formula & symmetry & case & theory & volume [Å³/atom] & lab value \\
\hline
monoclinic Cd$_{2}$Ta$_{3}$O$_{8}$ & C2/m & - & r²SCAN & 13.3 & - \\
monoclinic In$_{3}$GaTe$_{3}$Se & Cm & +1.5% [010] uniaxial strain & PET-OMAD-S (machine-learned potential) & 26.9 & - \\
monoclinic ZrPt$_{2}$Se$_{6}$ & C2/m & biaxially strained by -2.4% in the (001) plane & r2SCAN+D3(BJ) & 22.3 & - \\
tetragonal Sn$_{4}$PbSe$_{5}$ & I4/m & -1.2% [100] uniaxial strain & PBEsol & 26.6 & - \\
orthorhombic Sr$_{3}$SnTe$_{4}$ & Pmm2 & +2% [001] uniaxial strain & r²SCAN & 37.3 & - \\
orthorhombic Rh$_{5}$Cu$_{2}$ & Immm & +2.4% [001] uniaxial strain & HSE12s & 13.2 & - \\
rhombohedral Mg$_{3}$Ga$_{2}$O$_{6}$ & R3m & - & r²SCAN & 11.0 & - \\
α-titanium & P6$_{3}$/mmc & - & GFN1-xTB (tight binding) & 18.3 & volume = 17.64 Å³/atom (diffraction) \\
tetragonal Ca$_{4}$Hf$_{3}$O$_{10}$ & I4/mmm & - & PBEsol & 13.6 & - \\
Ta9Cu & Cmmm & at 1.5 GPa & r²SCAN & 17.4 & - \\
CsMg2Zn2As3 & Pmmm & - & r²SCAN & 25.1 & - \\
orthorhombic CsKBi$_{3}$ & Fmmm & - & r²SCAN & 46.2 & - \\